DFT results

Y2AgAsTe2 (space group I-4m2, no. 119) by PBEsol → V/N 34.5 Å3/atom
tetragonal lead titanate, +1% uniaxial deformation along [100] by r²SCAN → V/N 13.2 Å3/atom [measured: unstrained PbTiO3 (P4mm): volume = 12.68 Å³/atom (298 K, diffraction)]
sodium bismuth titanate (NaBiTi2O6) (space group Imm2, no. 44) by PBEsol → V/N 11.4 Å3/atom
Ga2Mg (space group P6/mmm, no. 191) by optB88-vdW → V/N 18.9 Å3/atom [measured: Ga2Mg (P63/mmc): volume = 19.01 Å³/atom (diffraction)]
HfNa2Cs2Te4 (space group C222, no. 21) by r2SCAN+D3(BJ) → V/N 42.7 Å3/atom
Lu2B3C (space group Imm2, no. 44) by PBEsol → V/N 10.2 Å3/atom
ZrHfN2 (space group P63/mmc, no. 194) by r²SCAN → V/N 11.9 Å3/atom
Al2Cu2Ag (space group P3m1, no. 156) by LDA → V/N 14.5 Å3/atom
Ni2FeTa (space group I4/mmm, no. 139) by PBEsol → V/N 12.0 Å3/atom
HgCd3SSe2Te (space group Cm, no. 8) by PBEsol → V/N 28.7 Å3/atom
nickel ditelluride (NiTe2) (space group Pa-3, no. 205) by PET-OMat-S (machine-learned potential) → V/N 21.8 Å3/atom [measured: NiTe2 (P-3m1): volume = 22.94 Å³/atom (diffraction)]
HfAu2Rb2S4 (space group C222, no. 21) by HSE06 → V/N 27.4 Å3/atom
Ga2Ni3Mn (space group P-3m1, no. 164), +1.5% isotropic strain within the (0001) plane by SevenNet-0 (machine-learned potential) → V/N 12.5 Å3/atom
In4TaHf (space group P4/mmm, no. 123), -1% isotropic strain within the (001) plane by MACE-MPA-0 (machine-learned potential) → V/N 22.1 Å3/atom
arsenic triselenide (As2Se3) (space group P-3m1, no. 164), +2.4% isotropic strain within the (0001) plane by rev-vdW-DF2 → V/N 24.8 Å3/atom [measured: unstrained As2Se3 (P21/c): volume = 25.62 Å³/atom (diffraction)]
Mg3HgS3Te (space group Pmm2) by SevenNet-0 (machine-learned potential) → V/N 26.4 Å3/atom
PtRuTiHfSb2 (space group Cc, no. 9), +1.6% uniaxial deformation along [010] by r²SCAN → V/N 20.3 Å3/atom
ZrScMg (space group P3m1, no. 156) by optPBE-vdW → V/N 23.6 Å3/atom
orthorhombic sodium tetrafluoroborate by r²SCAN → V/N 11.6 Å3/atom [measured: volume = 12.11 Å³/atom (diffraction)]
Ga3AlAs2Sb2 (space group R3m) by SevenNet-0 (machine-learned potential) → V/N 26.9 Å3/atom
Al2TiNi (space group P3m1, no. 156) by r²SCAN → V/N 14.5 Å3/atom
barium hexafluorostannate (BaSnF6) (space group R-3m, no. 166), +2% uniaxial deformation along [11-20] by LDA → V/N 14.3 Å3/atom
Hf4CO3 (space group P4/mmm, no. 123) by mBEEF → V/N 11.6 Å3/atom
Sn3Ge3Si2 (space group Pmm2, no. 25) by optPBE-vdW → V/N 27.7 Å3/atom